Calculated properties

Compound  Symmetry  Functional  V/N [Å3/atom]  experiment
Cd2Hg2ZnS5  Imm2  PBEsol  23.9  -
GeSb₂SeTe₃  R3m  rev-vdW-DF2  29.9  -
CdCl2-type cadmium dibromide  -  PET-MAD-S 1.6+D3(BJ) (machine-learned potential)  28.7  -
HfFeGe  P6̄2m  PBE  15.3  -
AlNbO4  P21  r²SCAN  9.8  -
Ni₄AgCuIn₂  Pm  r²SCAN  13.7  -
WMoSe4  Pmmn  optB88-vdW  21.4  -
CuAg₃In₃Sn  Pmm2  PBE  21.2  -
copper cobalt sulfide  Fd3̄m  PBEsol  14.6  volume = 15.14 Å³/atom (diffraction)
Rb₂BiSbAl₂O₇  P3m1  PBE  19.3  -
RbAlHf₂S₅O  Amm2  LDA  21.6  -
WZ indium monophosphide  -  Vashishta (force field)  25.8  InP (F-43m): volume = 25.03 Å³/atom (diffraction)